Computed values

r2SCAN+rVV10 run on Ba3MgS3Cl2 (Pnma) finished: net moment = 0.00 μB/atom
r2SCAN run on rhombohedral KNbO3 finished: volume = 13.0 Å³/atom; vs measured: KNbO3 (P4mm): volume 12.98 Å³/atom (diffraction)
HSE06 defect energies with mass action run on WS2 with Nb impurities at 10^20.5 cm⁻³, grown at 1100 °C under conditions corresponding to 0.9 on a scale from anion-poor (0) to anion-rich (1) finished: log10 of the holes per cm³ = 20.50, supersaturation = -0.134 eV
PBEsol run on LaZnSn (P6_3/mmc) finished: net moment = 0.00 μB/atom
r2SCAN+rVV10 run on PbSb2F12 (P-1) finished: density = 5.68 g/cm³, energy above competing phases = -22 meV/atom, cohesive energy = 3.85 eV/atom
r2SCAN+rVV10 run on 1T-Lu2CCl2 finished: density = 7.16 g/cm³, energy above competing phases = -50 meV/atom, cohesive energy = 5.78 eV/atom
PBE run on YMgIn (P-62m), (11-21)-oriented surface finished: surface energy = 0.99 J/m2
r2SCAN run on KCaRu4P4 (Cmmm) finished: density = 5.59 g/cm³, energy above competing phases = 37 meV/atom, cohesive energy = 5.01 eV/atom, states at Fermi level = 0.32 per eV per atom